DFT results

1. Sr2TiNbO6 (space group P4/mmm): PBEsol volume 12 Å³ per atom
2. LaCu₂AlO₄ (space group C2/m, no. 12), pressurized to 10 GPa: PBEsol volume 13 Å³ per atom
3. AlB₆N₇ (space group Fmm2, no. 42), pressurized to 1 GPa: GFN1-xTB (tight binding) volume 10 Å³ per atom
4. Ba3P (space group P63/mcm), at 6 GPa: PBEsol volume 31 Å³ per atom
5. InSnTe₂ (space group P4/mmm, no. 123), +1% equibiaxial strain in (001): TPSS volume 32 Å³ per atom
6. ScAl2N3 (space group P63mc): r2SCAN volume 12 Å³ per atom
7. In₄Sn (space group C2/m, no. 12), -0.75% equibiaxial strain in (001): PBE volume 27 Å³ per atom
8. LaCu2 (space group P6/mmm), at 3 GPa: PBEsol volume 19 Å³ per atom; vs observed: LaCu2 (P6/mmm) at ambient pressure: volume = 20.76 Å³/atom (diffraction)